DFT results

[MACE-MPA-0 (machine-learned potential)] InGa2Al3N6 (No. 156), -0.8% (11-20) biaxial strain: strain energy per atom = 1.564 meV per atom, average in-plane stress (tensile positive) = -2.650 GPa
[DFT (PBEsol)] NaBaCeAsO6 (No. 216): lowest ω_opt(Γ) (< 0 if imaginary) = 37.09 cm^-1, average high-frequency dielectric constant = 5.079, static refractive index n(0) averaged over directions = 2.254, refractive index difference n_e − n_o = 0.000
[PBE+D3(BJ)] cubic perovskite RbGeBr3: cell volume per atom = 32.8 Å^3/atom; vs observed: RbGeBr3 (Pna21): volume 34.80 Å³/atom (diffraction)
[optB88-vdW] Hf2ZrSe6 (No. 164), -1% (0001) biaxial strain: computed E_g (direct) = 1.061 eV
[DFT (PBE)] Ge3S2Se4, 2D sheet: average nearest-neighbour interatomic distance = 2.502 Å, distance between the outermost atomic planes = 3.081 Å, lattice parameter a = 3.573 Å, b = 18.50 Å, avg. NN distance at the Ge site (6 neighbors) = 2.533 Å
[DFT (PBEsol)] cobalt blue (CoAl2O4), +3.6% biaxial strain parallel to (001), zero out-of-plane strain: average nearest-neighbour interatomic distance = 1.942 Å, shortest center-to-vertex distance in the O coordination polyhedron = 1.932 Å, longest O–neighbour distance in the first coordination sphere = 2.001 Å
[PW91] ZrTiSi4 (Amm2): DOS within ~0.2 eV of E_F = 0.230 states/eV per atom
[revPBE+D3(BJ)] rock-salt RbBr: cell volume per atom = 42.4 Å^3/atom; vs observed: volume 40.65 Å³/atom (diffraction)